WC run on rhombohedral LuInGa2O6 (R3), fixed ScInGa2O6 cell finished: computed lowest direct bandgap = 2.904 eV
B3PW91 run on InBPAs (R3m) (remark: doubtful: the step to a band edge, which was taken from another method's bands, may not hold here) finished: computed lowest direct bandgap = 1.184 eV
PBEsol run on orthorhombic ZrGeSi2O8 (Cmm2) finished: computed lowest direct bandgap = 2.410 eV
HSE06@PBE run on trigonal GeC (P3m1), (0001)-plane biaxial strain: -1.5% finished: computed lowest direct bandgap = 4.310 eV
LAK run on tetragonal HfSiO4 (P-4m2), fixed HfTiO4 cell finished: computed lowest direct bandgap = 1.826 eV
RPBE run on CdHgZn2Se4 (P3m1), +1% biaxial strain in the (11-20) plane finished: computed lowest direct bandgap = 0.162 eV
LDA (VWN) run on hexagonal ordered Mo0.5W0.5S2 (P-6m2), (0001)-plane biaxial strain: +1% finished: computed lowest direct bandgap = 1.439 eV [lab value: unstrained Mo0.5W0.5S2 (alloy, P63/mmc): smallest direct gap = 1.85 eV (photoluminescence)]
PBE run on tetragonal Zn3SSe2 (I-4m2), uniaxial ε_[001] = -3%, ε_⊥ = 0 finished: computed lowest direct bandgap = 1.666 eV